Relaxed structures from a DFT study of P on O's site in HfO2 (P21/c); threefold O site, P relaxed off the site, like an interstitial beside a vacancy

They can include metastable forms, forms that only their symmetry keeps from distorting, and reference structures, such as a clean host or a free molecule. Many lattices were held, and may come from another functional.

A supercell with the defect (24 Hf, 47 O and 1 P atoms, charge +1), relaxed in r2SCAN:
72
Lattice="5.95 -5.1583 -5.2013 5.95 5.1583 -5.2013 9.3195 0 5.1823" pbc="T T T"
Hf 12.729 0.168 -8.947
O 11.31 1.376 -7.906
O 11.788 -1.285 -7.658
O 8.465 0.876 -6.963
Hf 15.495 -0.279 -6.679
Hf 10.189 -0.214 -6.657
Hf 7.235 -2.765 -6.278
Hf 7.278 2.366 -6.28
O 8.948 -1.721 -6.011
O 8.952 3.492 -5.954
P 13.299 0.427 -5.778
O 15.993 1.246 -5.311
O 10.664 1.324 -5.254
O 11.171 -1.354 -5.07
O 16.46 -1.274 -5.09
O 6.195 -1.242 -5.103
O 6.191 3.919 -5.102
O 13.173 1.668 -4.521
O 7.926 -3.426 -4.32
O 7.934 1.803 -4.325
Hf 14.83 -2.396 -4.156
Hf 9.663 -2.403 -4.104
Hf 9.669 2.801 -4.065
Hf 11.87 0.101 -3.707
Hf 6.822 0.226 -3.696
Hf 17.076 0.213 -3.67
O 8.552 -0.821 -3.452
O 13.615 -0.964 -3.381
O 18.798 -0.846 -3.389
O 8.545 4.421 -3.305
O 15.474 1.33 -2.752
O 10.366 -3.87 -2.7
O 10.327 1.289 -2.695
O 5.254 1.373 -2.706
O 10.835 -1.361 -2.498
O 15.966 -1.321 -2.521
O 5.704 -1.25 -2.533
O 10.95 3.744 -2.544
O 12.705 0.876 -1.893
O 12.664 -4.314 -1.825
O 7.496 0.755 -1.761
O 2.445 0.886 -1.784
Hf 14.398 -0.215 -1.566
Hf 4.139 -0.154 -1.519
Hf 9.26 -0.225 -1.54
Hf 11.539 -2.788 -1.098
Hf 6.23 -2.603 -1.102
Hf 6.438 2.349 -1.093
Hf 11.528 2.291 -1.111
O 8.121 -1.807 -0.898
O 8.301 3.203 -0.948
O 13.209 -1.68 -0.803
O 13.22 3.429 -0.831
O 14.991 -3.918 -0.148
O 4.823 1.237 -0.099
O 9.963 1.201 -0.11
O 15.025 1.256 -0.148
O 10.425 -1.265 0.088
O 5.302 -1.227 0.11
O 12.283 -3.445 0.801
O 7.147 1.718 0.791
O 12.263 1.687 0.78
Hf 8.943 -2.345 1.05
Hf 13.947 -2.335 1.054
Hf 13.941 2.787 1.057
Hf 5.995 0.226 1.484
Hf 11.054 0.217 1.504
O 7.703 -0.894 1.727
O 12.74 -0.87 1.794
O 9.481 1.328 2.464
O 10.001 -1.331 2.691
Hf 8.421 -0.226 3.646

A supercell with the defect (48 Hf, 95 O and 1 P atoms, charge +1), relaxed in r2SCAN:
144
Lattice="-4.2297 10.3166 -5.1886 -4.2297 -10.3166 -5.1886 -6.8102 0 10.3962" pbc="T T T"
Hf -7.614 0.172 -8.917
O -9.046 1.378 -7.891
O -8.585 -1.297 -7.642
O -6.88 -4.391 -6.947
Hf -10.186 -0.212 -6.656
Hf -7.971 -2.822 -6.264
Hf -8.18 2.563 -6.282
O -6.125 -1.942 -6.119
O -6.301 3.401 -6.062
P -7.05 0.432 -5.756
O -4.48 -9.084 -5.3
O -4.445 -3.947 -5.284
O -4.374 1.264 -5.298
O -4.477 6.409 -5.301
O -9.673 1.308 -5.249
O -9.184 -1.354 -5.047
O -7.179 1.679 -4.508
O -7.276 -3.437 -4.379
O -7.27 6.884 -4.372
Hf -5.57 -7.503 -4.13
Hf -10.694 -2.395 -4.089
Hf -5.546 -2.39 -4.128
Hf -5.469 2.839 -4.127
Hf -5.56 7.94 -4.105
Hf -8.467 -4.942 -3.686
Hf -3.339 -4.936 -3.682
Hf -8.482 0.111 -3.677
Hf -3.308 0.226 -3.66
Hf -8.437 5.389 -3.655
Hf -3.326 5.379 -3.67
O -6.745 -6 -3.419
O -11.825 -0.868 -3.369
O -6.729 4.256 -3.428
O -6.748 -0.951 -3.349
O -10.022 -3.83 -2.686
O -4.919 -3.803 -2.704
O -10.02 1.317 -2.674
O -4.908 1.345 -2.729
O -4.905 6.503 -2.699
O -4.472 -6.405 -2.52
O -9.52 -1.33 -2.465
O -4.401 -1.308 -2.493
O -9.501 3.822 -2.474
O -4.409 3.832 -2.504
O -7.666 0.9 -1.858
O -7.73 -4.269 -1.79
O -2.623 -4.31 -1.778
O -2.611 0.842 -1.775
O -7.687 6.014 -1.792
O -12.809 0.844 -1.732
Hf -6.046 -5.31 -1.522
Hf -11.084 -0.204 -1.487
Hf -5.981 -0.22 -1.521
Hf -5.979 4.933 -1.515
Hf -3.778 -2.78 -1.086
Hf -8.856 2.354 -1.084
Hf -3.779 2.357 -1.082
Hf -8.873 7.516 -1.076
Hf -8.884 -2.772 -1.049
O -7.144 -6.863 -0.803
O -7.168 -1.689 -0.773
O -2.044 -1.735 -0.813
O -7.147 3.446 -0.801
O -2.042 3.405 -0.832
O -7.182 8.609 -0.81
O -12.257 -1.704 -0.748
O -10.45 -3.882 -0.079
O -5.346 -3.894 -0.107
O -5.331 1.242 -0.11
O -10.424 1.254 -0.085
O -10.442 6.395 -0.097
O -5.352 6.367 -0.103
O -9.915 -6.389 0.115
O -4.874 -6.378 0.131
O -4.831 -1.253 0.112
O -9.947 -1.237 0.12
O -9.931 3.895 0.124
O -4.836 3.887 0.1
O -8.161 -8.578 0.846
O -8.129 -3.433 0.828
O -8.102 1.703 0.795
O -3.031 1.718 0.81
O -8.155 6.851 0.805
O -13.242 -3.389 0.874
O -13.25 1.732 0.927
Hf -6.445 -7.535 1.122
Hf -6.404 -2.359 1.089
Hf -11.515 -2.348 1.123
Hf -11.5 2.776 1.106
Hf -6.398 2.791 1.083
Hf -9.298 -4.94 1.529
Hf -9.255 0.21 1.504
Hf -4.187 0.209 1.528
Hf -9.301 5.347 1.527
O -7.584 -6.005 1.807
O -7.549 -0.846 1.795
O -2.436 -0.837 1.803
O -12.653 4.321 1.777
O -7.577 4.288 1.803
O -12.657 -0.76 1.9
O -10.871 -3.848 2.511
O -5.772 -3.835 2.498
O -10.837 1.296 2.511
O -5.75 1.327 2.493
O -10.856 6.472 2.502
O -10.355 -6.503 2.724
O -10.262 -1.405 2.678
O -5.261 -1.332 2.708
O -10.368 3.807 2.716
O -5.268 3.832 2.705
O -10.36 8.97 2.729
O -8.559 -4.34 3.436
O -8.552 0.839 3.422
O -3.439 0.87 3.413
O -8.558 6.01 3.433
Hf -11.923 -5.38 3.685
Hf -6.835 -5.394 3.697
Hf -11.67 -0.269 3.73
Hf -6.823 -0.222 3.69
Hf -11.94 4.947 3.671
Hf -6.825 4.954 3.687
Hf -9.732 -7.949 4.141
Hf -9.684 -2.843 4.131
Hf -9.666 2.378 4.12
Hf -4.626 2.366 4.114
Hf -9.72 7.509 4.127
O -7.999 -6.916 4.405
O -7.979 -1.746 4.382
O -7.972 3.435 4.389
O -6.196 1.251 5.088
O -10.792 -6.425 5.316
O -10.729 -1.263 5.322
O -5.696 -1.251 5.314
O -10.791 3.923 5.299
O -10.794 9.069 5.32
O -8.976 -3.427 6.033
O -8.957 1.749 6.038
Hf -7.251 -2.375 6.283
Hf -7.24 2.797 6.288
Hf -5.073 0.21 6.727
O -8.408 -0.846 6.978
O -8.411 4.325 6.963
O -6.628 1.324 7.697
Hf -7.699 -0.22 8.87

A supercell with the defect (24 Hf, 47 O and 1 P atoms, charge +1), relaxed in HSE06:
72
Lattice="5.9533 -5.1465 -5.1997 5.9533 5.1465 -5.1997 9.3196 0 5.1751" pbc="T T T"
Hf 12.739 0.166 -8.945
O 11.329 1.375 -7.908
O 11.79 -1.281 -7.657
O 8.482 0.887 -6.975
Hf 15.501 -0.282 -6.678
Hf 10.197 -0.214 -6.659
Hf 7.244 -2.759 -6.274
Hf 7.287 2.36 -6.278
O 8.948 -1.705 -5.998
O 8.951 3.497 -5.94
P 13.304 0.425 -5.775
O 16.003 1.241 -5.314
O 10.681 1.325 -5.257
O 11.172 -1.349 -5.071
O 16.464 -1.274 -5.091
O 6.192 -1.242 -5.1
O 6.189 3.908 -5.099
O 13.182 1.657 -4.532
O 7.941 -3.432 -4.333
O 7.949 1.785 -4.339
Hf 14.836 -2.391 -4.16
Hf 9.669 -2.398 -4.109
Hf 9.675 2.796 -4.069
Hf 11.878 0.101 -3.708
Hf 6.828 0.225 -3.694
Hf 17.085 0.212 -3.671
O 13.62 -0.964 -3.381
O 18.8 -0.856 -3.383
O 8.549 -0.834 -3.439
O 8.545 4.404 -3.293
O 15.49 1.326 -2.757
O 10.377 -3.864 -2.702
O 10.339 1.283 -2.699
O 5.267 1.368 -2.709
O 10.836 -1.357 -2.502
O 15.966 -1.317 -2.523
O 5.7 -1.246 -2.531
O 10.948 3.736 -2.545
O 12.716 0.881 -1.908
O 12.676 -4.295 -1.838
O 7.508 0.763 -1.775
O 2.458 0.898 -1.799
Hf 14.402 -0.214 -1.574
Hf 4.141 -0.153 -1.522
Hf 9.265 -0.226 -1.545
Hf 11.543 -2.783 -1.1
Hf 6.235 -2.596 -1.101
Hf 6.444 2.343 -1.092
Hf 11.535 2.284 -1.113
O 8.12 -1.795 -0.887
O 8.301 3.203 -0.938
O 13.207 -1.668 -0.8
O 13.219 3.429 -0.826
O 15.005 -3.909 -0.156
O 15.039 1.254 -0.156
O 4.835 1.236 -0.103
O 9.976 1.199 -0.115
O 10.422 -1.265 0.085
O 5.299 -1.225 0.108
O 12.295 -3.449 0.781
O 7.156 1.705 0.78
O 12.277 1.669 0.761
Hf 8.943 -2.34 1.045
Hf 13.949 -2.331 1.045
Hf 13.944 2.779 1.047
Hf 5.999 0.225 1.484
Hf 11.06 0.215 1.5
O 7.701 -0.9 1.733
O 12.737 -0.881 1.8
O 9.493 1.323 2.458
O 9.997 -1.327 2.685
Hf 8.422 -0.225 3.638

A supercell with the defect (24 Hf, 47 O and 1 P atoms, charge +1), relaxed in PBEsol:
72
Lattice="5.9388 -5.1564 -5.1834 5.9388 5.1564 -5.1834 9.2859 0 5.1461" pbc="T T T"
Hf 12.701 0.177 -8.912
O 11.276 1.376 -7.876
O 11.77 -1.291 -7.645
O 8.445 0.858 -6.924
Hf 15.467 -0.277 -6.673
Hf 10.18 -0.217 -6.638
Hf 7.22 -2.771 -6.256
Hf 7.261 2.358 -6.258
O 8.941 -1.736 -6.007
O 8.948 3.468 -5.953
P 13.264 0.395 -5.771
O 15.941 1.242 -5.3
O 10.642 1.317 -5.232
O 11.155 -1.358 -5.063
O 16.43 -1.273 -5.091
O 6.19 -1.238 -5.094
O 6.19 3.921 -5.093
O 13.138 1.663 -4.52
O 7.9 -3.408 -4.298
O 7.91 1.817 -4.301
Hf 14.802 -2.385 -4.153
Hf 9.644 -2.396 -4.095
Hf 9.651 2.807 -4.058
Hf 11.832 0.11 -3.7
Hf 6.804 0.232 -3.685
Hf 17.029 0.217 -3.671
O 8.541 -0.802 -3.459
O 13.587 -0.947 -3.396
O 18.759 -0.827 -3.409
O 8.536 4.43 -3.314
O 10.34 -3.863 -2.696
O 10.298 1.293 -2.687
O 15.43 1.331 -2.749
O 5.24 1.372 -2.69
O 10.931 3.742 -2.551
O 10.81 -1.362 -2.505
O 5.7 -1.254 -2.535
O 15.929 -1.323 -2.537
O 12.667 0.863 -1.887
O 12.625 -4.33 -1.817
O 2.434 0.864 -1.761
O 7.473 0.743 -1.746
Hf 14.366 -0.22 -1.577
Hf 4.14 -0.162 -1.517
Hf 9.24 -0.231 -1.542
Hf 11.503 -2.792 -1.107
Hf 6.213 -2.615 -1.104
Hf 6.416 2.344 -1.092
Hf 11.492 2.288 -1.115
O 8.277 3.209 -0.963
O 8.107 -1.826 -0.92
O 13.193 3.413 -0.853
O 13.181 -1.697 -0.832
O 14.942 -3.919 -0.156
O 14.976 1.254 -0.157
O 4.809 1.236 -0.097
O 9.928 1.202 -0.116
O 10.399 -1.262 0.066
O 5.292 -1.226 0.096
O 12.235 -3.424 0.795
O 7.128 1.73 0.792
O 12.22 1.704 0.78
Hf 8.919 -2.346 1.029
Hf 13.912 -2.33 1.03
Hf 13.909 2.793 1.036
Hf 5.977 0.231 1.469
Hf 11.017 0.22 1.486
O 7.685 -0.886 1.697
O 12.713 -0.852 1.754
O 9.448 1.331 2.451
O 9.977 -1.334 2.657
Hf 8.402 -0.233 3.618
